Crystal, Space group, Case, Functional, Calculated band-gap energy [eV], measured
scandium titanium niobium germanide (Sc2TiNbGe2), P-4m2, -, MVS, 0.0, -
BSi2As, I-42d, at 3 GPa, WC, 0.0, -
ordered In0.5Al0.5P, P3m1, under biaxial strain of +3% in the (0001) plane, hybrid DFT (HSE06), 2.1, "In0.5Al0.5P (zincblende random alloy, F-43m): smallest direct gap 2.6 eV (film, low-temperature optical absorption)"
niobium arsenide (NbAs), I4_1md, "under biaxial strain of +2% in the (110) plane, other dimensions fixed", HISS, 0.0, "unstrained NbAs (I41md): band gap 0 eV (a metal, no gap)"
RbK3Na4S4, I4mm, +3.6% shear strain between [100] and [001], SCAN0, 4.5, -
CdVPd2, P4/mmm, on the lattice of MgVPd2, HISS, 0.0, -
intermetallic NbW, Cmmm, -, vdW-DF-cx, 0.0, -
barium indium oxide (Ba3In2O6), I4/mmm, under biaxial strain of -1% in the (110) plane, M08-SO, 4.4, "unstrained Ba3In2O6 (tetragonal, I4/mmm): band gap 2.8 eV (powder)"
AsAu2InS4, P1, under 4 GPa, HISS, 1.3, -
titanium zirconium vanadium germanide (Ti4Zr3VGe4), I-42m, -, DFT (r2SCAN), 0.0, -
intermetallic LaAuZn2Sn, I4mm, -, LAK, 0.0, -
strontium nickel phosphide (Sr2NiP), Amm2, -, hybrid DFT (HSE06), 0.0, -
Al4N2PSb, Pm, uniaxial [001] strain of +1.5%, hybrid DFT (HSE06), 0.0, -
BiSbOS2, Ima2, -, DFT (PBEsol), 0.9, -
BeZn4S4Te, R3m, -, hybrid DFT (HSE06), 1.3, -
indium aluminum phosphide (InAl2P3), I-4m2, "ε = +3% along [001], all other strain components zero", TASK, 2.5, -